Computed values

PBE0 gives 1T-TiSe2 (space group P-3m1) an elastic tensor component C33 of 4.1 GPa, an elastic tensor component C44 of 2.2 GPa and an elastic tensor component C66 of 46.1 GPa. Experimentally, it has a C33 of 39 GPa (trigonal, single crystal, inelastic neutron scattering), a C44 of 14.3 GPa (trigonal, single crystal, inelastic neutron scattering) and a C66 of 39 GPa (trigonal, single crystal, inelastic neutron scattering). DFT-PBE predicts that bixbyite diindium trioxide (space group #206) has an elastic tensor component C33 of 221 GPa, an elastic tensor component C44 of 56.0 GPa and an elastic tensor component C66 of 56.0 GPa. HSEsol gives Ti2InC MAX phase an elastic tensor component C33 of 293 GPa, an elastic tensor component C44 of 104 GPa and an elastic tensor component C66 of 131 GPa. BEEF-vdW gives rhombohedral BiFeO3 (space group R3c) an elastic tensor component C33 of 118 GPa, an elastic tensor component C44 of 24.5 GPa and an elastic tensor component C66 of 43.2 GPa. When it is measured, the C44 is 40 GPa (by acoustic pump-probe spectroscopy, on a single crystal). LAK predicts that half-Heusler titanium cobalt antimonide has an elastic tensor component C33 of 278 GPa, an elastic tensor component C44 of 77.8 GPa and an elastic tensor component C66 of 77.8 GPa. vdW-DF2 gives rocksalt europium monotelluride (space group #225) an elastic tensor component C33 of 77.5 GPa, an elastic tensor component C44 of 15.4 GPa and an elastic tensor component C66 of 15.4 GPa. As measured, EuTe (Fm-3m) has a C44 of 16.3 GPa (single crystal, 77.6 K, ultrasonic velocities). PBE0 predicts that Mg3Al2Si3O12 garnet has an elastic tensor component C33 of 296 GPa, an elastic tensor component C44 of 89.5 GPa and an elastic tensor component C66 of 89.5 GPa. When it is measured, the C44 is 90 GPa (pyrope, garnet, single crystal, 298 K). revPBE gives CrAs (space group Pnma) an elastic tensor component C33 of 138 GPa, an elastic tensor component C44 of 47.4 GPa and an elastic tensor component C66 of 97.7 GPa. BEEF-vdW gives CeOs4P12 (space group Im-3) an elastic tensor component C33 of 332 GPa, an elastic tensor component C44 of 118 GPa and an elastic tensor component C66 of 118 GPa. BLYP predicts that manganese(II) aluminate spinel has an elastic tensor component C33 of 246 GPa, an elastic tensor component C44 of 97.2 GPa and an elastic tensor component C66 of 97.2 GPa. Experiment gives MnAl2O4 (Fd-3m) a C44 of 124.9 GPa (single crystal, Brillouin scattering). optB86b-vdW gives åkermanite (dicalcium magnesium disilicate) an elastic tensor component C33 of 158 GPa, an elastic tensor component C44 of 28.2 GPa and an elastic tensor component C66 of 59.5 GPa. As measured, Ca2MgSi2O7 (P-421m) has a C33 of 151 GPa (295 K, piezoelectric resonance), a C44 of 30 GPa (295 K, piezoelectric resonance) and a C66 of 54 GPa (295 K, piezoelectric resonance). DFT (r2SCAN) predicts that A15 trichromium silicide has an elastic tensor component C33 of 386 GPa, an elastic tensor component C44 of 150 GPa and an elastic tensor component C66 of 150 GPa. Experiment gives it a C44 of 128.7 GPa (single crystal, ultrasonic wave speeds). r2SCAN+D3 predicts that Ni3V2O8 (space group Cmce) has an elastic tensor component C33 of 248 GPa, an elastic tensor component C44 of 65.7 GPa and an elastic tensor component C66 of 71.0 GPa. RPBE predicts that rocksalt silver monobromide (space group #225) has an elastic tensor component C33 of 32.7 GPa, an elastic tensor component C44 of 7.6 GPa and an elastic tensor component C66 of 7.6 GPa. Experiment gives AgBr (Fm-3m) a C44 of 7.28 GPa (rock salt, single crystal). revPBE gives Ca5(PO4)3F (space group P63/m) an elastic tensor component C33 of 146 GPa, an elastic tensor component C44 of 33.2 GPa and an elastic tensor component C66 of 41.0 GPa. Experimentally, it has a C33 of 180.5 GPa (fluorapatite, single crystal, 298 K), a C44 of 44.3 GPa (apatite) and a C66 of 50.87 GPa (fluorapatite, single crystal, 298 K, natural Durango crystal, adiabatic, ultrasonic pulse superposition). BEEF-vdW gives cubic cerium hexaboride (space group #221) an elastic tensor component C33 of 469 GPa, an elastic tensor component C44 of 82.7 GPa and an elastic tensor component C66 of 82.7 GPa. In experiments on it, the C44 is 78 GPa (experiment of Nakamura et al. 1994).